Calculated properties

lutetium yttrium fluoride (LuYF6) (P-6, #174); PBEsol ΔSCF, scaled to measurement; energy of the first 4f→5d absorption band of Ce³⁺: 5.27 eV; Ce³⁺ 5d → 4f emission band position: 4.60 eV
La2BrClF4 (R3m, #160); PBEsol ΔSCF, scaled to measurement; energy of the first 4f→5d absorption band of Ce³⁺: 4.83 eV; Ce³⁺ 5d → 4f emission band position: 4.18 eV